Computed values

[DFT (PBEsol)] In2Ga3BAs6 [Pmm2, #25]: bulk modulus = 69 GPa
[MACE-MPA-0 (machine-learned potential)] CaMg3La2 [P4/mmm, #123]: bulk modulus = 32 GPa
[DFT (PBEsol)] Ni6FeSb [Cmmm]: bulk modulus = 205 GPa
[DFT (PBEsol)] LaAg3AuIn [R3m, #160]: bulk modulus = 98 GPa
[DFT (PBEsol)] AuCu3 [Pmmm, #47]: bulk modulus = 169 GPa; vs experimental value: AuCu3 (Pm-3m): bulk modulus 152 GPa
[HSE12] MgTaZn2 [Fm-3m]: bulk modulus = 104 GPa
[HSE06 hybrid DFT] MnPd2Pt [P4/mmm]: bulk modulus = 169 GPa
[PBEsol+D3(BJ)-ATM] Ca3PBr3 [Pm-3m, #221]: bulk modulus = 44 GPa